Experimentally, C7H16F3NO3S (P-1) has a = 7.907, b = 8.817, c = 8.921 Å (single crystal, 173 K, single-crystal X-ray diffraction, on the paper's own axes). At the HSE06+D3 level, C7H16F3NO3S [P-1, no. 2] (P = 2 GPa) shows a lattice constant a of 7.384 Å, a lattice constant b of 8.208 Å, a lattice constant c of 8.497 Å, a density of 1.622 g/cm³, a mean distance to the nearest neighbour of 1.159 Å and a shortest distance from S to its first shell of neighbours of 1.427 Å.
At the MACE-MPA-0 (machine-learned potential) level, Ta5Nb3N8 [Amm2] shows a volume of 10.8 Å³ per atom.
According to PBEsol, Hf3Sn5C4S2O2 [Pm, no. 6] has an energy of formation of -0.44 eV per atom.
At the MACE-MPA-0 (machine-learned potential) level, zinc telluride [P6422, no. 181] (-3% equibiaxial strain in (10-10)) shows an energy relative to the unstrained cell of 15.01 meV/atom and a mean in-plane stress, positive in tension of -3.117 GPa.
At the HSE06 level, CsHP2MoO9 [P21/c, no. 14] shows a calculated band gap of 4.85 eV.
At the PBEsol level, PbCdSn4S6 [P2/m, no. 10] (P = 2 GPa) shows a volume of 22.7 Å³ per atom.
At the PET-OMat-S (machine-learned potential) level, Cr3Al4 [I4/mmm, no. 139] shows a lowest optical phonon at the zone centre (negative if imaginary) of 145.7 cm⁻¹.
At the r²SCAN level, Cd3Zn3S2Se4 [Pm, no. 6] (-0.8% equibiaxial strain in (001)) shows a mean electron mass of 0.13 electron masses.